Simulation summary

| Formula | Symmetry | System | Functional | Remark | Result | experimental value |
|---|---|---|---|---|---|---|
| hexagonal Ti$_{9}$Nb | P$\bar{6}$m2, No. 187 | - | PBEsol | - | cell volume per atom 16.8 Å³/atom | - |
| AuCdPb8 | C222 | - | PW91 | - | cell volume per atom 30.9 Å³/atom | - |
| orthorhombic ordered Ge$_{0.5}$Sn$_{0.5}$O$_{2}$ | Cmmm, No. 65 | - | rigid-ion Morse (force field) | - | VRH shear modulus G 136.7 GPa; Young's modulus E in the Hill approximation 346.2 GPa | - |
| anti-Ruddlesden–Popper Ca$_{4}$Bi$_{2}$O | - | - | PET-OMAD-S (machine-learned potential) | without LO-TO splitting | maximum zone-center phonon frequency (no LO-TO splitting) 318 1/cm | - |
| hexagonal gallium nitride | P6$_{3}$/mmc, No. 194 | - | rVV10 | - | cell volume per atom 16.0 Å³/atom | GaN (P63mc): volume 11.52 Å³/atom (diffraction) |
| tetragonal Li$_{2}$PbPAs | P4mm, No. 99 | - | LDA | - | formation enthalpy -0.11 eV per atom | - |
| beta-germanium nitride | - | +1.5% [1$\bar{1}$00] uniaxial strain | PBE | - | E$_{strained}$ − E$_{unstrained}$ 1.723 meV per atom; σ$_{uniaxial}$ (tensile > 0) 2.845 GPa | - |
| trigonal CsCu$_{3}$S$_{2}$ | P$\bar{3}$m1, No. 164 | - | MS2 | - | calculated band gap 1.62 eV | - |
| orthorhombic Ta$_{3}$WSe$_{8}$ | Imm2, No. 44 | - | PBE | doubtful | density of states N(E) averaged over approximately E$_{F}$ ± 0.4 eV 0.557 states/eV per atom | - |
| CuAu-ordered InGaP2 | P-4m2 | +0.75% uniaxial strain along [110] | PBEsol | - | calculated lowest direct band-gap energy E$_{dir}$ 0.871 eV | unstrained Ga0.5In0.5P (alloy, F-43m): band gap 1.85 eV (direct) |
| hexagonal BaSr$_{2}$Cl$_{6}$ | P$\bar{6}$, No. 174 | biaxial ε$_{∥}$ = -4.5%, (0001) plane | PET-OMat-S (machine-learned potential) | - | E$_{strained}$ − E$_{unstrained}$ 24.70 meV per atom; average in-plane stress (tensile positive) -3.405 GPa | - |
| orthorhombic NaAsF$_{4}$ | Cmmm, No. 65 | - | PET-MAD-S 1.6 (machine-learned potential) | - | K$_{0}$ 49 GPa | - |
| hexagonal TaCo$_{6}$Ge$_{6}$ | P6/mmm, No. 191 | +2% [1$\bar{1}$00] uniaxial strain | PBE | - | density of states N(E) averaged over approximately E$_{F}$ ± 0.4 eV 0.785 states/eV per atom; E$_{strained}$ − E$_{unstrained}$ 3.991 meV per atom; σ$_{uniaxial}$ (tensile > 0) 4.868 GPa | - |
| NbTa2 | P-3m1 | - | PET-OMat-S (machine-learned potential) | - | K$_{0}$ 179 GPa | - |
| rhombohedral BiSbSe$_{3}$ | R3m, No. 160 | - | SevenNet-l3i5+D3(BJ) (machine-learned potential) | - | formation enthalpy -0.34 eV per atom | - |
| orthorhombic NbMoO$_{5}$ | Amm2, No. 38 | biaxial ε$_{∥}$ = -0.75%, (001) plane | CHGNet 0.3.0 (machine-learned potential) | - | cell volume per atom 14.0 Å³/atom | - |
| orthorhombic scandium borate | Pmmn, No. 59 | - | MACE-MPA-0 (machine-learned potential) | - | lowest zone-center optical phonon frequency (negative if imaginary) 128.7 1/cm | - |
| tetragonal Sc$_{2}$NiGa$_{8}$ | P4/mmm, No. 123 | - | PBE | - | cell parameter a 4.157 Å; lattice parameter c 10.75 Å | - |
| Bi$_{2}$Se$_{2}$Te | - | atomically thin sheet | HSE06 | - | calculated band gap 1.72 eV | - |
| orthorhombic tridymite (silica) | C222$_{1}$, No. 20 | - | MACE-MPA-0 (machine-learned potential) | - | K$_{0}$ 24 GPa | SiO2 (rutile-type (stishovite), P42/mnm): bulk modulus 309.9 GPa (300 K, X-ray diffraction in diamond anvil cell) |
| AgAuRe2O8 | I-4 | - | PBE | - | electron effective mass 0.85 m_0 | - |
| BaMg2Bi2 | P-3m1 | +3% biaxial strain in the (0001) plane, other dimensions held | PBE0 | - | calculated lowest direct band-gap energy E$_{dir}$ 1.376 eV | - |
| 3C-SiC | F-43m | - | PBE | without LO-TO splitting | maximum zone-center phonon frequency (no LO-TO splitting) 777 1/cm | highest zone-centre phonon 797.5 cm⁻¹ (3C (zinc blende), 292 K, FTIR reflectance) |
| PbFCl-type calcium hydride bromide | - | biaxial ε$_{∥}$ = -1%, (001) plane | revPBE+D3(BJ) | doubtful: it relaxed to a cell whose proportions differ from the given one's by over 8% | lowest zone-center optical phonon frequency (negative if imaginary) 100.5 1/cm | - |
| orthorhombic HfFe$_{6}$Ga$_{6}$ | Immm, No. 71 | biaxial ε$_{∥}$ = +1.5%, (001) plane | LAK | - | density of states N(E) averaged over approximately E$_{F}$ ± 0.4 eV 0.374 states/eV per atom; spin polarisation in the vicinity of the Fermi level 5.36 %; largest atomic spin magnetic moment 2.561 μ_B | - |
| tetragonal PbAl$_{2}$ZrO$_{6}$ | I$\bar{4}$2m, No. 121 | - | r2SCAN | - | crystal density 7.196 g cm⁻³; mean nearest-neighbour distance 1.995 Å; cell parameter a 5.229 Å; lattice parameter c 7.567 Å; average of the 12 shortest interatomic distances from the Pb site 2.670 Å | - |
| monoclinic FeCoPt | C2/m, No. 12 | biaxial ε$_{∥}$ = +1%, (100) plane | rSCAN | - | net spin moment 1.72 μB/atom | - |
| zincblende aluminum antimonide | - | biaxial ε$_{∥}$ = -2.4%, (001) plane | PET-MAD-S 1.6+D3(BJ) (machine-learned potential) | - | lowest zone-center optical phonon frequency (negative if imaginary) 318.0 1/cm | - |
| tetragonal RhPtAl$_{2}$ | P4/mmm, No. 123 | - | PET-MAD-S 1.6 (machine-learned potential) | without LO-TO splitting | maximum zone-center phonon frequency (no LO-TO splitting) 395 1/cm | - |
| rhombohedral ordered In$_{0.5}$GaAl$_{0.5}$O$_{3}$ | R3, No. 146 | - | PBEsol | - | m$_{h}$* (harmonic average over directions) 1.651 m_0; VRH shear modulus G 93.19 GPa; Young's modulus E in the Hill approximation 242.3 GPa; elastic stiffness constant C$_{11}$ 369.6 GPa; elastic stiffness constant C$_{12}$ 163.4 GPa | - |
| hexagonal Ru$_{2}$B$_{3}$ | P6$_{3}$/mmc, No. 194 | biaxial ε$_{∥}$ = -1%, (0001) plane | PET-MAD-S 1.6 (machine-learned potential) | without LO-TO splitting | maximum zone-center phonon frequency (no LO-TO splitting) 726 1/cm | - |
| rhombohedral IGZO | R3m, No. 160 | biaxial ε$_{∥}$ = +1.6%, (0001) plane | r2SCAN+SOC | - | calculated band gap 1.55 eV | unstrained InGaZnO4 (R-3m): band gap 3.27 eV (powder, optical gap) |